wurtzite CdTe in P6₃mc, No. 186 by DFT (LDA) (remark: without LO-TO splitting) → highest-frequency Γ mode without LO–TO splitting 153 cm⁻¹; vs measured: CdTe (F-43m): highest zone-centre phonon = 141 cm⁻¹ (Raman scattering)
Co₄MnGd in F4̄3m, No. 216 by DFT-PBEsol (remark: not the ground state; without LO-TO splitting) → highest-frequency Γ mode without LO–TO splitting 327 cm⁻¹
NiAs-type BaO in P6₃/mmc, No. 194, (112̄0) biaxial strain, ε∥ = -3%, ε⊥ = 0 by rigid-ion Morse (force field) (remark: without LO-TO splitting) → highest-frequency Γ mode without LO–TO splitting 504 cm⁻¹; vs measured: unstrained BaO (Fm-3m): highest zone-centre phonon = 146 cm⁻¹ (infrared TO mode)
Rh₂RuCuHf₈ in I4/mmm, No. 139 by DFT-PBEsol (remark: without LO-TO splitting) → highest-frequency Γ mode without LO–TO splitting 178 cm⁻¹
TiAg₂BaF₈ in P2/m, No. 10, (100)-plane biaxial strain: +0.75% by DFT-r2SCAN (remark: without LO-TO splitting) → highest-frequency Γ mode without LO–TO splitting 590 cm⁻¹
Hf2MoSiC4 in P3m1 by DFT-PBEsol (remark: without LO-TO splitting) → highest-frequency Γ mode without LO–TO splitting 771 cm⁻¹
RbScO2 in P63/mmc, at 1.5 GPa by DFT-PBEsol (remark: without LO-TO splitting) → highest-frequency Γ mode without LO–TO splitting 591 cm⁻¹
La₂AsSe in Pmmn, No. 59 by DFT-PBEsol (remark: without LO-TO splitting) → highest-frequency Γ mode without LO–TO splitting 181 cm⁻¹
Cr₃Ge in Pm3̄n, No. 223, (111)-plane biaxial strain: -4.5% by DFT-PBEsol (remark: without LO-TO splitting) → highest-frequency Γ mode without LO–TO splitting 371 cm⁻¹
In3ScO6 in R-3 by r²SCAN+D3(BJ) (remark: without LO-TO splitting) → highest-frequency Γ mode without LO–TO splitting 680 cm⁻¹
Lu₂Ba₃O₇ in I4/mmm, No. 139, at p = 12 GPa by PET-MAD-S 1.6 (machine-learned potential) (remark: without LO-TO splitting) → highest-frequency Γ mode without LO–TO splitting 669 cm⁻¹
W in P6/mmm by DFT-PBEsol (remark: without LO-TO splitting) → highest-frequency Γ mode without LO–TO splitting 178 cm⁻¹
Pb3SeTe2 in P-3m1 by DFT-PBEsol (remark: without LO-TO splitting) → highest-frequency Γ mode without LO–TO splitting 130 cm⁻¹
ordered RbCl₀.₂₅Br₀.₇₅ in Pm3̄m, No. 221 by DFT-PBEsol (remark: without LO-TO splitting) → highest-frequency Γ mode without LO–TO splitting 97 cm⁻¹
RbCsHOF in Cm, No. 8 by DFT-PBEsol (remark: without LO-TO splitting) → highest-frequency Γ mode without LO–TO splitting 3714 cm⁻¹
Bi3SbO2Se4 in Cm by DFT-PBEsol (remark: without LO-TO splitting) → highest-frequency Γ mode without LO–TO splitting 491 cm⁻¹
PtNiF₆ in R3̄, No. 148, (101̄0)-plane biaxial strain: -0.75% by DFT-PBEsol (remark: without LO-TO splitting) → highest-frequency Γ mode without LO–TO splitting 560 cm⁻¹
HgZnBe₂Se₄ in I4̄, No. 82 by DFT-r2SCAN (remark: without LO-TO splitting) → highest-frequency Γ mode without LO–TO splitting 503 cm⁻¹
RbCaSbI6 in P312 by PET-OMAD-S (machine-learned potential) (remark: without LO-TO splitting) → highest-frequency Γ mode without LO–TO splitting 185 cm⁻¹
HgCdSTe in R3m, No. 160, (101̄0)-plane biaxial strain: -1.2% by MACE-MPA-0 (machine-learned potential) (remark: without LO-TO splitting) → highest-frequency Γ mode without LO–TO splitting 260 cm⁻¹
CdK₂Br₂Cl₂ in C2/m, No. 12, (001)-plane biaxial strain: -2.25% by DFT-HSE06 (remark: without LO-TO splitting) → highest-frequency Γ mode without LO–TO splitting 225 cm⁻¹
ZrSe₂ in R3m, No. 160 by GFN1-xTB (tight binding) (remark: doubtful: it relaxed to a cell whose proportions differ from the given one's by over 8%; without LO-TO splitting) → highest-frequency Γ mode without LO–TO splitting 207 cm⁻¹
InBiAu in F4̄3m, No. 216 by DFT-PBEsol (remark: without LO-TO splitting) → highest-frequency Γ mode without LO–TO splitting 99 cm⁻¹
HfSi₂GeO₈ in Cmm2, No. 35, at p = 1.5 GPa by DFT-r2SCAN (remark: without LO-TO splitting) → highest-frequency Γ mode without LO–TO splitting 916 cm⁻¹